With r2SCAN, we obtain for MoReB (space group Fmmm, #69) a formation enthalpy of -0.31 eV per atom.

Calculations on SrZn₂Sn₂ (space group P2₁/m, #11) with r2SCAN yield an atomic volume of 24.3 Å3/atom.

Calculations on Li2RuSbO6 (space group Pnn2) with r2SCAN yield a current spin polarization along the optimal direction of 0.0 %, a maximal altermagnetic spin-splitting energy of 0.00 eV, an average AM spin splitting of 0.000 eV and an energy of the lowest non-altermagnetic order relative to the lowest altermagnetic order of -24.7 meV per magnetic atom.

With r²SCAN linear response, Monte Carlo, we obtain for Sr₂CrOsO₆ (space group I4/m, #87) (transition: Curie) a Curie temperature from linear response of 567 K. Experiment gives Sr2CrOsO6 (double perovskite) a Curie temperature of 725 K (approximate).

With r²SCAN+rVV10, we obtain for OsReAsS₃ (space group P2₁, #4) a theoretical direct gap E_g^dir of 0.36 eV.

With r2SCAN, we obtain for Mn₃FeGeSb (space group Pmm2, #25) (remark: the magnetic order is undecided) a largest atom-resolved magnetic moment of 3.94 Bohr magnetons, a magnetization of 0.71 T, an abs(P(E_F)) of 24 % and an energy gain of the FM state over the most stable alternative spin configuration of -52.5 meV per magnetic atom.

With PBE, we obtain for LiH (space group P4₂/mnm, #136) a density ρ of 0.65 g/cm³, a ΔE vs. competing phases of 37 meV per atom and an energy of cohesion of 2.32 eV per atom. As measured, LiH (Fm-3m) has a density of 0.775 g/cm³ (298 K, X-ray lattice constant) and a cohesive energy of 467.56 kJ/mol (298 K).

With r²SCAN+rVV10, we obtain for NbOTe (space group P4/nmm, #129) a density ρ of 7.02 g/cm³ and a total density of states (TDOS) at E_F of 0.121 per eV per atom.

Calculations on Tl₅BrF₄ (space group P4, #75) with r²SCAN+rVV10 yield a magnetic moment of 0.00 Bohr magnetons per atom.

With HSE06, we obtain for Lu₄In₂O₉ (space group Pmm2, #25) an atomic volume of 13.9 Å3/atom.

Calculations on CuAlI₄ (space group I4̄, #82) with PBE yield an atomic volume of 41.2 Å3/atom.

Calculations on Mg(OH)Br (space group P63mc) with r²SCAN+D3 yield a density ρ of 3.63 g/cm³ and a ΔE vs. competing phases of 32 meV per atom.

With r2SCAN, we obtain for MnSb₂ (space group I4/mcm, #140) an atomic volume of 22.3 Å3/atom.

Calculations on TlHf₂Te₆ (space group Amm2, #38) with r²SCAN+rVV10 yield a magnetic moment of 0.00 Bohr magnetons per atom.

Calculations on chalcopyrite AgInTe₂ with PBEsol yield a formation enthalpy of -0.22 eV per atom. When it is measured, the formation enthalpy is -115.1 kJ/mol, or -0.2982 eV/atom (powder, 298 K, solid-state EMF at 420-489 K).

With r2SCAN, we obtain for MoMnSi (space group Cmcm, #63) a density ρ of 7.78 g/cm³, a ΔE vs. competing phases of 42 meV per atom, an energy of cohesion of 4.83 eV per atom and a total density of states (TDOS) at E_F of 0.61 per eV per atom.

With HSEsol, we obtain for Au₂₀Te₃S₇ (space group P1, #1) a theoretical direct gap E_g^dir of 2.33 eV, a density ρ of 9.84 g/cm³ and a ΔE vs. competing phases of 44 meV per atom.

Calculations on cubic LiZnSb with r2SCAN yield an atomic volume of 20.4 Å3/atom.

With PBE, we obtain for RbCN (space group Imm2, #44) (compare: mixture) a volume per atom (PBE) of 27.42 Å3/atom and a formation energy ΔE_f at the Perdew–Burke–Ernzerhof level of -0.262 eV per atom. In the lab, RbCN (Fm-3m) shows a formation enthalpy of -117 kJ/mol, or -0.404 eV/atom (298.15 K).

With DD-r²SCANH, we obtain for AlPO₄ (space group P2₁, #4) a theoretical band gap of 10.61 eV. In experiments on AlPO4 (phase not stated), the optical gap is 8.1 eV.

With r²SCAN+U, we obtain for Li₃Co₂SbO₆ (space group C2/m, #12) a formation enthalpy of -1.83 eV per atom.

With r2SCAN, we obtain for CeB₄C₂ (space group I4/mmm, #139) an atomic volume of 8.5 Å3/atom.

With vdW-DF-cx, we obtain for LuBi₂O₄I (space group P4/mmm, #123) a magnetic moment of 0.00 Bohr magnetons per atom.

Calculations on Cr₃Ir₄O₁₄ (space group Pnnm, #58) with r²SCAN+U (remark: the magnetic order is undecided) yield a largest atom-resolved magnetic moment of 2.24 Bohr magnetons, a magnetization of 0.00 T, an abs(P(E_F)) of 0.0 % and an energy gain of the FM state over the most stable alternative spin configuration of -34 meV per magnetic atom.